Calculated properties

According to HSE06@PBE, rocksalt ZnO (+4.5% isotropic strain within the (001) plane) has a calculated minimum vertical band gap of 3.018 eV. As measured, unstrained ZnO (wurtzite, P63mc) has a band gap of 3.37 eV. At the PET-MAD-S 1.6 (machine-learned potential) level, WRu11 [R32] (remark: without LO-TO splitting) shows a maximum zone-center phonon frequency (no LO-TO splitting) of 238 cm^-1. At the PBE+D3(BJ)+SOC level, 4H-SnS2 (remark: doubtful: it includes the strain energy of another functional's geometry) shows a heat of formation of -0.52 eV atom⁻¹. When SnS2 (P-3m1) is measured, the formation enthalpy is -154 kJ/mol, or -0.532 eV/atom (298 K). According to DFT-PBE, trigonal InGaAlN3 [P3m1] (-1.5% isotropic strain within the (11-20) plane) has a calculated minimum vertical band gap of 1.935 eV. According to WC, rhombohedral LiSbSe2 [R-3m] has a compression modulus of 46 GPa. According to DFT (LDA), HfSc2Fe [P4/mmm] has a mass density of 7.634 g/cm3, a ⟨dNN⟩ of 2.722 Å, a unit-cell edge length a of 3.060 Å, a c-axis lattice parameter of 7.533 Å and a Sc-site bond length averaged over the 13 nearest neighbours of 2.942 Å. At the HSE06@PBE level, hexagonal Ge3Si3N8 [P-6] (-0.75% isotropic strain within the (0001) plane) shows a calculated VBM–CBM gap of 4.74 eV. At the DFT-PBE level, ErZn5 [P6/mmm] shows a spin polarization around the Fermi energy of -72.18 % and a highest spin moment of any atom of 2.433 μB. At the DFT-PBEsol level, Cu2S [P43212] (-1% uniaxial strain along [110]) shows an electron effective mass m* of 0.29 m₀. At the DFT (r2SCAN) level, cubic Cs3AlF6 [Fm-3m] (uniaxially strained by +1% along [110]) shows a lowest optical phonon frequency at Γ (imaginary shown as negative) of -38.11 cm^-1, an average ε∞ of 2.206 and a polarization-averaged long-wavelength refractive index of 1.485. According to DFT-PBEsol, CsCl-type LaAg (remark: without LO-TO splitting) has a maximum zone-center phonon frequency (no LO-TO splitting) of 103 cm^-1. According to DFT (LDA), Cu2PbO2 [C2/c] (-0.75% biaxial strain in the (010) plane) has a mean atomic volume of 14.0 Å^3/atom. In experiments on unstrained Cu2PbO2 (C2/c), the volume is 15.08 Å³/atom (diffraction). At the DFT-PBE level, monoclinic CuGaSiO4 [Cc] (-1.5% isotropic strain within the (001) plane) shows an electron effective mass m* of 1.41 m₀. At the optB88-vdW level, rhombohedral Y2TeSe [R-3m] shows a mean atomic volume of 26.7 Å^3/atom. At the DFT-PBE level, orthorhombic HfZrTi2O8 [C222] (-1% isotropic strain within the (100) plane) (remark: doubtful) shows an electron effective mass m* of 0.79 m₀. According to DFT (LDA), rhombohedral SbI3 [R-3] has a calculated minimum vertical band gap of 1.942 eV. When SbI3 (R-3) is measured, the band gap is 2.2 eV. At the PET-MAD-S 1.6+D3(BJ) (machine-learned potential) level, 1T-HfS2 [P-3m1] (+1.6% biaxial strain in the (0001) plane) shows a strain energy of 5.566 meV/atom and an avg. in-plane stress (+ = tension) of 2.432 GPa. According to DFT-PBE, orthorhombic KO3Cl [Pnma] (+6.75% [001]/[100] shear strain) has a strain energy of 1.661 meV/atom and a tangential stress of 0.411 GPa. According to GFN1-xTB (tight binding), PbBi2Te4 [I-4m2] (at 3 GPa) has a mean atomic volume of 31.1 Å^3/atom. According to DFT (r2SCAN), hexagonal Li2Cr3TeO8 [P63mc] has a highest spin moment of any atom of 2.830 μB. At the WC level, trigonal Hf5VC4 [P-3m1] (remark: doubtful: the k-mesh, or the interpolation on it, may be too coarse) shows a mean density of states in a window of roughly ±0.2 eV centred on EF of 0.334 states/eV per atom. At the HSE06@PBE level, monoclinic Hf2ZrGeO8 [P2/m] shows a calculated minimum vertical band gap of 4.413 eV. According to LDA (VWN), Fe2AlB2 [Cmmm] has a magnetization M of 0.48 μ_B/atom. Experimentally, it has a saturation moment per atom of 0.48 μB (2 K, saturation magnetisation). At the DFT (r2SCAN) level, orthorhombic CuInSiO4 [I212121] shows a calculated VBM–CBM gap of 0.00 eV. According to DFT (LDA), orthorhombic Pb2BiTaO6 [Pmm2] (6 GPa) has a calculated VBM–CBM gap of 0.84 eV. At the DFT (r2SCAN) level, cubic ZnTe [F-43m] shows a heat of formation of -0.57 eV atom⁻¹. Measurements on it find a formation enthalpy of -120 kJ/mol (zincblende (B3), 298 K). At the HSE06@PBE level, tetragonal Pb2AlNbO6 [P4/mmm] shows a calculated VBM–CBM gap of 2.48 eV. According to DFT (r2SCAN), orthorhombic HfTaSi [Ima2] has a mean atomic volume of 17.1 Å^3/atom. At the DFT-PBEsol level, tetragonal Sr2TiPbO6 [P4/mmm] (remark: doubtful) shows a hole effective mass mh* harmonically averaged over directions of 1.162 m₀. At the PET-MAD-S 1.6 (machine-learned potential) level, hexagonal RbPb2PBr2 [P-6m2] (+2% isotropic strain within the (0001) plane) shows a lowest optical phonon frequency at Γ (imaginary shown as negative) of 25.62 cm^-1. At the DFT-PBEsol level, trigonal Si3CGe2 [P3m1] (-4.5% biaxial (0001) strain at constant perpendicular cell length) shows a mean density of states in a window of roughly ±0.2 eV centred on EF of 0.234 states/eV per atom, a strain energy of 48.30 meV/atom and an avg. in-plane stress (+ = tension) of -9.702 GPa. According to DFT-PBE, tetragonal HfZrSiGeO8 [I-4m2] (+2.4% isotropic strain within the (001) plane) has a lattice strain perpendicular to the (001) planes of -1.397 %.